Calculated properties

1. N-melilite La<sub>2</sub>Si<sub>3</sub>N<sub>4</sub>O<sub>3</sub>, (100) slab, 11.7 Å film: HSE03 E<sub>vac</sub> − E<sub>CBM</sub> 1.89 eV
2. AgNaO [#216], (110) slab, 4.0 Å film: HSEsol E<sub>vac</sub> − E<sub>CBM</sub> 3.71 eV
3. As<sub>2</sub>S<sub>3</sub> (arsenic trisulfide) [#14], two-dimensional crystal, 1 layer: PBE+D3(BJ) E<sub>vac</sub> − E<sub>CBM</sub> 3.81 eV
4. GeSc<sub>2</sub>Se<sub>2</sub>Te<sub>2</sub> [#44], (010) slab, 8.5 Å film: PBEsol E<sub>vac</sub> − E<sub>CBM</sub> 4.24 eV
5. PtTiSe<sub>2</sub>Te<sub>2</sub>, two-dimensional crystal: LDA (remark: doubtful) E<sub>vac</sub> − E<sub>CBM</sub> 4.79 eV
6. Rb4HCl3 [P4/mmm], (110) surface, 16.2 Å film: PBE E<sub>vac</sub> − E<sub>CBM</sub> 0.84 eV
7. tungstenite (tungsten disulfide) [#194], two-dimensional crystal, 1 layer: PBE E<sub>vac</sub> − E<sub>CBM</sub> 3.75 eV; vs expt.: WS2 (R3m): electron affinity = 3.62 eV (film, 1 layer, inverse photoemission with UPS)
8. GaAl2P3 [P3m1], (11-20) surface, 5.8 Å film: HSE06@PBE E<sub>vac</sub> − E<sub>CBM</sub> 4.91 eV
9. diamond (carbon), (111) slab, 10.3 Å film, hydrogen-capped: RPBE+D3 E<sub>vac</sub> − E<sub>CBM</sub> 0.88 eV
10. Mg<sub>5</sub>S<sub>4</sub>Te [#166], (11-20) slab, 7.5 Å film: PBEsol E<sub>vac</sub> − E<sub>CBM</sub> 3.59 eV
11. Sc<sub>2</sub>O<sub>3</sub> (scandium oxide) [#167], (0001) slab, 4.8 Å film: PBEsol E<sub>vac</sub> − E<sub>CBM</sub> 0.98 eV
12. Al<sub>2</sub>O<sub>3</sub> (alumina), (0001) slab, about 11 Å thick, with Sc for the outermost Al: PBE E<sub>vac</sub> − E<sub>CBM</sub> 1.14 eV